First-principles data

Cd5 O1 Se4 [I-4m2] by SevenNet-l3i5 (machine-learned potential) -> volume 27 Å³/atom
ZnLiVO4 [Cmcm], at 5 GPa by PBEsol -> volume 10 Å³/atom
LiZrPtIn [F-43m], -1% biaxial strain in the (001) plane by PBEsol -> volume 17 Å³/atom
Au5 Ta1 [P-62m] by N12 -> volume 17 Å³/atom
Pd [Fm-3m] by LDA -> volume 14 Å³/atom; vs experiment: volume 14.75 Å³/atom (diffraction)
Co2 Ga1 Y2 [Immm] by SevenNet-0 (machine-learned potential) -> volume 19 Å³/atom
AgRhS2 [R-3m] by PBEsol -> volume 19 Å³/atom
Sc1 Sn1 Te1 [P4/nmm] by PET-OMat-S (machine-learned potential) -> volume 25 Å³/atom